Simulation summary

crystal  symmetry  case  method  result  observed
monoclinic Ga7P5Sb2  Cm, #8  Zn-for-Ga substitution (ZnGa) (site 3 of 7), 1 of 21 replaced  r2SCAN0  calculated widest DOS gap near the Fermi level E_F 0.714 eV; calculated occupied-unoccupied gap 0.000 eV  -
Ba2ZrSnO6  Fm-3m  neutral Li interstitial, 40-atom cell  N12  calculated widest DOS gap near the Fermi level E_F 4.040 eV; calculated occupied-unoccupied gap 0.000 eV  undoped BaZr0.5Sn0.5O3 (alloy, Pm-3m): band gap = 4.2 eV (UV-vis diffuse reflectance at room temperature)
rocksaline MgMoN2  -  Mn-for-Mg substitution (MnMg), x_Mn = 5.56%  B3LYP  calculated widest DOS gap near the Fermi level E_F 1.618 eV; calculated occupied-unoccupied gap 1.618 eV; total spin magnetic moment of the cell 5 μB; highest spin magnetic moment among all atomic sites 4.224 μB  -
monoclinic Sr2CaSnTe4  P2/m, #10  Bi-for-Sn substitution (BiSn), 1 of 4 replaced  HLE17  calculated widest DOS gap near the Fermi level E_F 1.887 eV; calculated occupied-unoccupied gap 0.000 eV  -